DFT results

According to r2SCAN, Ti2ReIr in P4/mmm has a density of 13.23 g/cm³, an energy above competing phases of 23 meV/atom, a cohesive energy of 6.83 eV/atom and a states at Fermi level of 0.20 per eV per atom.
At the r2SCAN level, Cs₃Au₃Bi₂ in R-3m shows a density of 7.55 g/cm³, an energy above competing phases of -20 meV/atom and a cohesive energy of 2.58 eV/atom.
At the r2SCAN level, Y₂ZnRuO₆ in P2₁ shows a calculated least direct gap of 0.76 eV.
According to r2SCAN, K₂ScIO₆ in Fm-3m has a bulk modulus of 139 GPa.
At the r2SCAN level, Mg3NiAlMo6N12 in P312 shows a density of 6.68 g/cm³, an energy above competing phases of 31 meV/atom, a cohesive energy of 5.39 eV/atom and a states at Fermi level of 0.11 per eV per atom.
According to r2SCANh, In₂Se₃ in Cc has a volume of 30 Å³/atom. Measurements on In2Se3 (R-3m) find a volume of 27.85 Å³/atom (diffraction).
At the PBEsol+DMFT at 600 K with a fixed double counting level, CoPd₄Ga₃ in Pbam (double counting: fixed, bands: pbesol, kelvin: 600) shows a magnetic ions' share of the states at the poorer edge of the gap by DMFT, taken as 0 if there is no gap or a wide band sets it of 0.00 %.
At the r2SCAN+U level, ZnNi3O4 in R-3m shows a calculated least direct gap of 2.83 eV.
At the r2SCAN level, a Zr₄MnSi(100) slab in P4/mcc shows a surface energy of 2.2 J/m2.
At the r2SCAN+DMFT at 600 K with a fixed double counting level, Fe7As17 in C2/m (double counting: fixed, bands: r2scan, kelvin: 600) shows a magnetic ions' share of the states at the poorer edge of the gap by DMFT, taken as 0 if there is no gap or a wide band sets it of 0.00 %.
According to HSE06, Be4Ni3Al5O16 in P-1 (remark: the magnetic order is undecided) has a largest atomic moment of 0.85 μB, a magnetisation of 0.15 T and a lead of parallel spins over the best other order of 0.0 meV per magnetic atom.
According to r2SCAN+rVV10, CuTe in P63/mmc (no spin) has a volume of 26 Å³/atom. Experiment gives CuTe (Pmmn) a volume of 21.37 Å³/atom (diffraction).